First-principles data

Q: What does HSE give for a (112̄0) slab of ordered In₀.₅Al₀.₅P [No. 156] (t_film = 8.0 Å)?
A: The calculated band-gap energy is 2.46 eV.
Experiment gives In0.5Al0.5P (alloy, F-43m) a smallest direct gap of 2.61 eV (film, 6e+17 carriers per cm³, p-type cladding layer in laser structure, photoreflectance).

Q: What does GGA-PBEsol give for Be3CdS3Se [R3m]?
A: The calculated band-gap energy is 0.77 eV.

Q: What does DFT-LDA give for a (100) slab of orthorhombic palladium diselenide (t_film = 15.8 Å)?
A: The calculated band-gap energy is 0.00 eV.
When PdSe2 (orthorhombic, Pbca) is measured, the band gap is 0.4 eV (polycrystal, thermal gap, p-type).

Q: What does r²SCAN give for a (110) slab of strontium copper antimonide (SrCu₂Sb₂) [No. 129] (t_film = 4.5 Å)?
A: The calculated band-gap energy is 0.00 eV.
Experimentally, bulk SrCu2Sb2 (P4/nmm) has a band gap of 0 eV (a metal, no gap).

Task: estimate the GGA-PBEsol result for the (10-10) surface of wurtzite ZnSe [P63mc] (10.3 Å film).
Answer: calculated band-gap energy 1.69 eV
Experimentally, bulk ZnSe (wurtzite, P63mc) has a band gap of 2.8 eV (0 K, direct).

Q: What does DFT-LDA give for a (112̄0) slab of RuPt intermetallic [No. 187] (t_film = 9.6 Å)?
A: The calculated band-gap energy is 0.00 eV.

Q: What does GGA-PBE give for Ti4GaAl3 [Pmmm]?
A: The calculated band-gap energy is 0.00 eV.

Q: What does optB88-vdW give for NaRuO2 [R-3m]?
A: The calculated band-gap energy is 0.00 eV.